First-principles data

| compound | space group | system | theory | result | measured |
|---|---|---|---|---|---|
| In2Al4As3P3 | P3m1 | -1.5% biaxial strain in the (0001) plane | PBEsol | mean electron effective mass 0.32 m_e | - |
| L12 PtFe₃ | - | +1% (111) biaxial strain | OFR2 | volume 12.7 Å³/atom | unstrained PtFe3 (Pm-3m): volume 12.97 Å³/atom (diffraction) |
| YSc4N5 | I4/m | - | r2SCAN | lattice constant a 7.258 Å; lattice constant c 4.609 Å; density 4.634 g/cm³; mean distance to the nearest neighbour 2.230 Å | - |
| AlNb₃Hf₂N₆ | Amm2 | - | r2SCAN | calculated band gap 0.00 eV | - |